First-principles data

When Pb2AlTaO6 (P4/mmm) is calculated with MACE-MPA-0 (machine-learned potential), the elastic stiffness coefficient c44 is 105.3 GPa, the Voigt-Reuss-Hill Poisson ratio ν_VRH is 0.262, the longitudinal sound velocity v_l (polycrystalline) is 5.633 km s⁻¹, the transverse acoustic velocity v_T in polycrystalline form is 3.199 km s⁻¹ and the θ_D from elastic constants is 453.8 K.

When WMoO6 (P4cc) (at 5 GPa) is calculated with DFT-PBEsol, the theoretical bandgap energy is 0.90 eV.

When C3Si (P3m1) is calculated with DFT-PBEsol, the theoretical E_g (direct) is 2.743 eV.

When BaK2S2 (P-3m1) is calculated with DFT-PBE (remark: doubtful), the directionally averaged hole effective mass (harmonic mean) is 2.756 m_e.

When GeSi2O6 (C2) is calculated with mBJ, the theoretical E_g (direct) is 7.117 eV.

When MnFeNi6 (P4/mmm) is calculated with DFT-PBEsol (remark: doubtful: it includes the strain energy of another functional's geometry), the heat of formation is -0.08 eV/atom.

We ran MS2 on a two-dimensional (2D) nanosheet of Mo4Se7S (+2% in-plane biaxial strain) and found that its electron band mass is 0.46 m_e.

When In2PSb (R3m) is calculated with DFT-r2SCAN, the mean atomic volume is 30.3 Å^3/atom.

We ran PET-OMat-S (machine-learned potential) on CSi9 (I-4) and found that its mean atomic volume is 17.9 Å^3/atom.

When LaIr3 (R-3m) (at 4 GPa) is calculated with DFT (LDA), the mean atomic volume is 17.6 Å^3/atom.

When Pt3Se2Te4 (C2/m) (ordered C2/m structure with 44% unlike-atom pairs) is calculated with optB88-vdW (remark: doubtful: it includes the strain energy of another functional's geometry), the total-energy difference E − E(ordered Cm) is -6.169 meV atom⁻¹.

When B2 AuMg (+3.6% strain applied along the [001] axis) is calculated with PET-OMat-S (machine-learned potential) (remark: without LO-TO splitting), the highest Γ-point phonon frequency is 188 cm-1.

We ran DFT (LDA) on AlBN2 (C2/m) and found that its heat of formation is -1.13 eV/atom.

When CaCdAsCl (Pmm2) (at 1 GPa) is calculated with HSE06@PBE, the theoretical E_g (direct) is 0.645 eV.

When BaMnO3 (R3m) (+4.5% biaxial strain in the (0001) plane, other dimensions held) is calculated with mBJ, the net magnetic moment μ is 0.20 μB/atom.

We ran DFT (LDA) on Mg4HgO5 (R-3m) and found that its theoretical bandgap energy is 1.17 eV.

We ran DFT-r2SCAN on MgZn4O5 (I-4m2) and found that its lattice constant a is 3.228 angstrom, its unit-cell parameter c is 22.75 angstrom, its ρ is 5.126 g/cc, its nearest-neighbor distance averaged over all atoms is 1.972 angstrom, its minimum first-shell distance around O is 1.961 angstrom and its longest O bond length in the first coordination shell is 1.981 angstrom.

When MgZnAsF (P3m1) (at 2 GPa) is calculated with SevenNet-0 (machine-learned potential) (remark: without LO-TO splitting), the highest Γ-point phonon frequency is 290 cm-1.

We ran DFT-PBE on TiVNi2Al (P42/mnm) and found that its net magnetic moment μ is 0.00 μB/atom.

When TiPt3Si4 (Pm) ((001) biaxial strain, ε = -1.5%) is calculated with DFT-r2SCAN, the strain energy per atom is 5.628 meV atom⁻¹ and the average of the two in-plane principal stresses (tension taken as positive) is -3.989 GPa.

When NbZn3 (Pm-3m) (on the lattice of VZn3) is calculated with DFT-r2SCAN, the DOS within ~0.2 eV of E_F is 0.294 states/eV per atom and the average Fermi velocity is 6.192 10⁵ m/s.

We ran DFT-r2SCAN on K3InF6 (Fm-3m) and found that its directionally averaged hole effective mass (harmonic mean) is 2.104 m_e.

We ran DFT-PBEsol on Sn2CSi5 (Cmm2) (-3% strain applied along the [100] axis) and found that its longitudinal stress in uniaxial tension (+) or compression (−) is -2.235 GPa.

In the lab, GaSb (zincblende, F-43m) shows a formation enthalpy of -44 kJ/mol (298 K). When wurtzite GaSb is calculated with RPBE, the heat of formation is -0.19 eV/atom.

Experiment gives unstrained CsMgCl3 (P63/mmc) a band gap of 8.5 eV. When hexagonal perovskite CsMgCl3 ((0001) biaxial strain, ε = +0.5%) is calculated with DFT-PBEsol, the theoretical bandgap energy is 4.92 eV.

We ran PBE+D3(BJ) on HfZrTa2S8 (P2/m) and found that its heat of formation is -1.39 eV/atom.

When a two-dimensional (2D) nanosheet of CoCrS2Br2 is calculated with DFT-r2SCAN, the EA is 5.82 eV.

Experiment gives unstrained PtS2 (P-3m1) a band gap of 0.95 eV. When PtS2 (P-3m1) (+2% strain applied along the [1-100] axis) is calculated with GFN1-xTB (tight binding) (remark: doubtful: so small a gap may close between the k-points), the theoretical bandgap energy is 0.09 eV.

When NaBiSn2O6 (P4mm) is calculated with MACE-MPA-0 (machine-learned potential), the heat of formation is -1.61 eV/atom.

When CdHgS2 (Pmn21) is calculated with PET-MAD-S 1.6 (machine-learned potential), the bulk modulus B is 57 GPa.

When Pb2ZrSnO6 (P4/mmm) is calculated with DFT-PBEsol, the theoretical E_g (direct) is 2.349 eV.

We ran DFT-PBEsol on Nb3RuN4 (P3m1) and found that its DOS within ~0.2 eV of E_F is 0.429 states/eV per atom.